Computed values

PBE+D3(BJ) gives ordered W₀.₅Mo₀.₅S₂ in No. 187 (biaxial ε∥ = -3%, (0001) plane) a calculated energy gap of 0.87 eV. Experimentally, unstrained W0.5Mo0.5S2 (alloy, P63/mmc) has a band gap of 1.4 eV (photoluminescence at ambient conditions).
PBE predicts that GePb2O6 in C222 has a conduction-band effective mass of 0.34 m0.
PBE predicts that NaSnIBr₂ in No. 123 (remark: doubtful: the gap is so narrow that the bands may be inverted) has a conduction-band effective mass of 0.06 m0.
PBE+D3(BJ) predicts that InGa3Se4 in P3m1 has a conduction-band effective mass of 0.09 m0.